aluminum nitride (P-6m2, hexagonal); SevenNet-0+D3(BJ) (machine-learned potential); cell volume per atom: 8.1 Å³ per atom [measured: AlN (P63mc): volume = 10.43 Å³/atom (diffraction)]
W4Mo (R-3m); PET-OMAD-S (machine-learned potential); cell volume per atom: 15.6 Å³ per atom
sodium niobate (R3c, rhombohedral); GGA-PBE; cell volume per atom: 12.4 Å³ per atom [measured: volume = 11.93 Å³/atom (84 K, diffraction)]
SnGeSb4Te8 (Cm, monoclinic); GGA-PBEsol; cell volume per atom: 32.2 Å³ per atom
ordered W0.5Mo0.5N (Pmc21, orthorhombic), ε_biax = -1.5% in the (100) plane; GGA-PBEsol; cell volume per atom: 9.7 Å³ per atom
Sn3Ge4C (P3m1), -1.5% biaxial strain in the (10-10) plane; SevenNet-0 (machine-learned potential); cell volume per atom: 23.8 Å³ per atom
Cs2AlGaS4 (C2, monoclinic), ε_biax = -2.4% in the (001) plane; MS2; cell volume per atom: 30.3 Å³ per atom
Pt2CoGe2 (Amm2, orthorhombic), at a pressure of 2.5 GPa; GGA-PBEsol; cell volume per atom: 14.7 Å³ per atom
yttrium orthoaluminate (R-3c, rhombohedral); MACE-MPA-0 (machine-learned potential); cell volume per atom: 10.4 Å³ per atom [measured: YAlO3 (P63/mmc): volume = 12.34 Å³/atom (diffraction)]
MgCd5Se3Te3 (P3m1, trigonal), uniaxial strain ∥ [0001]: -1%; GGA-PBEsol; cell volume per atom: 30.9 Å³ per atom
AlBN2 (P-3m1); PBE+D3(BJ); cell volume per atom: 12.3 Å³ per atom
KTaO2S (P4/mmm, tetragonal), at a pressure of 15 GPa; GGA-PBE; cell volume per atom: 14.7 Å³ per atom
wurtzite CdS (P63mc), +3% uniaxial strain along [11-20]; AM05; cell volume per atom: 25.3 Å³ per atom [measured: unstrained CdS (P63mc): volume = 25.12 Å³/atom (diffraction)]
PtNi3Si4 (Cmc21), +0.8% uniaxial strain along [010]; WC; cell volume per atom: 12.8 Å³ per atom
PbHf3O4H6 (Fm-3m, cubic), at a pressure of 12 GPa; LDA; cell volume per atom: 9.5 Å³ per atom
barium disilicide (P6/mmm, hexagonal), at a pressure of 1 GPa; RPBE; cell volume per atom: 25.8 Å³ per atom [measured: BaSi2 (P6/mmm) at ambient pressure: volume = 26.87 Å³/atom (diffraction)]